DFT results

Within r2SCAN, the titanium tantalum carbide Ti2Ta4C5 (C2/m, No. 12) is found to have a shear modulus of 182 GPa and a Young's modulus of 444 GPa.
Within r²SCAN+rVV10, CaAl4O7 (C2/c) is found to have a bulk modulus of 125 GPa. Experimentally, it has a bulk modulus of 123 GPa (single crystal, high-pressure synchrotron single-crystal X-ray diffraction).